compound & symmetry & system & measured & theory & remark & result \\
\hline
Sn$_3$Rh$_2$Ge & Fmm2, #42 & - & - & WC & - & density of states N(E) averaged over approximately E$_F$ ± 0.2 eV 0.416 states/eV per atom \\
Y3Hg2Ga & P4/mmm & - & - & PBEsol & - & atomic volume 23.8 A^3/atom \\
Al$_2$InN$_3$ & I-4m2, #119 & - & - & PET-MAD-S 1.6 (machine-learned potential) & - & average lattice thermal conductivity at 300 K 97.19 W/(m·K); κ$_{lat}$ ⊥ c at 300 K 117.8 W/(m·K); average lattice thermal conductivity of the isotopically pure crystal at 300 K 97.85 W/(m·K) \\
TiZrGeS$_6$ & P3m1, #156 & - & - & HSE06+D3(BJ) & - & calculated bandgap energy 0.75 eV \\
Lu2TeS & R3m & - & - & r2SCAN & - & E$_{form}$ -1.74 eV/atom \\
L12 Pt$_3$Ti & - & - & - & LAK & - & density of states N(E) averaged over approximately E$_F$ ± 0.2 eV 0.340 states/eV per atom; ⟨v$_F$⟩ 2.845 10⁵ m/s \\
BaCuSn & P4/nmm & - & - & r2SCAN+SOC & - & density of states N(E) averaged over approximately E$_F$ ± 0.2 eV 0.581 states/eV per atom \\
NbCuO$_3$ & C2/m, #12 & +1% equibiaxial strain in (001) & - & r2SCAN & without LO-TO splitting & ω$_{max}$(Γ) 886 cm^-1 \\
Mg$_2$CaP$_2$ & P-3m1, #164 & -1.2% strain applied along the [0001] axis & - & HSE06 & - & calculated direct band gap 3.204 eV \\
Nb$_2$Ba$_2$O$_7$ & C2/m, #12 & - & - & PBEsol & - & volumetric mass density 4.329 g/cc; mean nearest-neighbor separation 1.986 Å; unit-cell parameter a 7.864 Å; lattice parameter b 10.46 Å; c-axis length 5.454 Å; lattice parameter β (conventional cell) 101.8 ° \\
Ti$_3$Zr$_3$Ge$_2$As & P-62m, #189 & - & - & r2SCAN & - & density of states N(E) averaged over approximately E$_F$ ± 0.2 eV 0.353 states/eV per atom \\
CuMnF$_6$ & R-3, #148 & - & - & r2SCAN & not the ground state & volumetric mass density 4.202 g/cc; mean nearest-neighbor separation 1.836 Å; unit-cell parameter a 4.915 Å; c-axis length 13.17 Å; avg. NN distance at the Cu site (6 neighbors) 1.980 Å \\
Ge$_3$Si & P-3m1, #164 & - & - & PBEsol & without LO-TO splitting & ω$_{max}$(Γ) 464 cm^-1 \\
Zn$_4$Cu$_6$VTa & I4/mmm, #139 & - & - & BLYP & - & density of states N(E) averaged over approximately E$_F$ ± 0.4 eV 0.503 states/eV per atom \\
KScS2 & P-3m1 & - & - & HSE06 & - & conduction-band effective mass 0.76 m_e \\
Ba2BiTaO6 & C2/m & - & Ba2BiTaO6 (R-3): band gap 3.2 eV (film, 40 nm, optical absorption) & HSEsol & - & calculated bandgap energy 3.48 eV \\
LiSiNO & Pmmn, #59 & fixed LiTiNO cell & - & r2SCAN & doubtful: two programs disagree under PBEsol & frequency of the lowest Γ-point optical mode (negative values denote imaginary frequencies) -182.3 cm^-1 \\
Zn$_4$ZrY & F-43m, #216 & - & - & rSCAN & - & density of states N(E) averaged over approximately E$_F$ ± 0.2 eV 1.119 states/eV per atom \\
TiCu$_4$Se$_4$ & I-42m, #121 & - & - & r2SCAN & - & atomic volume 19.7 A^3/atom \\
Ti4MoAl & P4/mmm & - & - & HISS & - & atomic volume 16.2 A^3/atom \\
Zn$_2$BeMnO$_4$ & I-42m, #121 & -2.4% strain applied along the [110] axis & - & MS1 & - & highest spin moment of any atom 4.440 μ_B \\
ScIrNiIn & F-43m & - & - & TPSS & - & density of states N(E) averaged over approximately E$_F$ ± 0.2 eV 0.607 states/eV per atom; ⟨v$_F$⟩ 4.670 10⁵ m/s \\
NiK$_2$Sr$_2$O$_2$Se$_2$ & I4/mmm, #139 & - & - & AM05 & - & density of states N(E) averaged over approximately E$_F$ ± 0.2 eV 0.564 states/eV per atom; spin polarization near E$_F$ -75.04 %; highest spin moment of any atom 0.801 μ_B \\
BiSc$_2$SbSe$_4$Te$_2$ & Cm, #8 & - & - & r2SCAN+D3(BJ) & - & frequency of the lowest Γ-point optical mode (negative values denote imaginary frequencies) 48.01 cm^-1 \\